Calculated properties

MnTa4S8 (space group No. 194), under biaxial strain of +1.2% in the (0001) plane by PBE -> V/N 18.9 Å^3/atom
L11 CuNi by PBE -> V/N 11.3 Å^3/atom
MoNbV2O8 (space group No. 6) by PET-OMat-S (machine-learned potential) (remark: doubtful: it relaxed to a cell whose proportions differ from the given one's by over 8%) -> V/N 11.4 Å^3/atom
Ag6AuPd (space group No. 123), under biaxial strain of -2.4% in the (001) plane by PBEsol -> V/N 16.2 Å^3/atom
LaB12Pb (space group No. 123), under biaxial strain of -2% in the (001) plane by PBEsol -> V/N 9.9 Å^3/atom
Hf2InLiO6 (space group No. 25) by MACE-MPA-0 (machine-learned potential) -> V/N 14.6 Å^3/atom
hcp Hf by PBEsol -> V/N 21.5 Å^3/atom [lab value: volume 22.38 Å³/atom (diffraction)]
VNbO4 (space group P21), spins alternating (001) planes by AM05 (remark: doubtful) -> V/N 10.8 Å^3/atom
SnOS (space group No. 129) by PBE+D3(BJ) -> V/N 15.6 Å^3/atom
BiAuF4 (space group No. 65) by rev-vdW-DF2 -> V/N 19.3 Å^3/atom
NbV2TiO8 (space group No. 47), uniaxially strained by +1.6% along [100] by SevenNet-l3i5 (machine-learned potential) -> V/N 11.1 Å^3/atom
Zn3CdO4 (space group No. 8) by MACE-MPA-0 (machine-learned potential) -> V/N 13.5 Å^3/atom
perovskite LuLaO3 by PBEsol -> V/N 14.4 Å^3/atom
WMoS3Se (space group P3m1), +1.2% biaxial strain in the (0001) plane by GFN1-xTB (tight binding) (remark: doubtful: it relaxed to a cell whose proportions differ from the given one's by over 8%) -> V/N 18.1 Å^3/atom
BIBO (BiB3O6), uniaxially strained by -2.4% along [001] by PBEsol -> V/N 11.3 Å^3/atom [lab value: unstrained BiB3O6 (C2): volume 11.13 Å³/atom (diffraction)]
WTaTiN3 (space group No. 6) by MACE-MPA-0 (machine-learned potential) -> V/N 10.2 Å^3/atom